Computed values

hexagonal Al3 Pt2 U1 in #191 by DFT (PBEsol) (remark: not the ground state) -> calculated band gap 0.00 eV
kyanite (Al2SiO5), -1.6% uniaxial deformation along [100] by r2SCAN meta-GGA -> electron effective mass 0.42 electron masses
A15 Mo3Pt in Pm-3n by optPBE-vdW -> volume 15.9 Å³ per atom; vs lab value: volume 15.50 Å³/atom (diffraction)
trigonal Cl6 Cu1 Ni1 Rb2 in #164, (0001) in-plane biaxial strain of +2% by r2SCAN meta-GGA -> strain normal to the (0001) plane -0.518 %
trigonal Ir7 Ni2 Rh1 in #156, +3% uniaxial deformation along [0001] by MACE-MPA-0 (machine-learned potential) -> energy relative to the unstrained cell 12.56 meV/atom, uniaxial stress, positive in tension 9.699 GPa
CO2 in Pbcn, at 1.5 GPa by rVV10 -> volume 12.7 Å³ per atom; vs lab value: CO2 (Pa-3) at ambient pressure: volume 14.82 Å³/atom (150 K, diffraction)
rhombohedral Hf1 Mo1 Se6 Zr1 in #146 by r²SCAN+D3(BJ) -> calculated band gap 0.00 eV
rhombohedral Au1 Ba2 Br1 Se2 in #166 by vdW-DF (remark: doubtful: it includes the strain energy of another functional's geometry) -> formation energy -1.65 eV per atom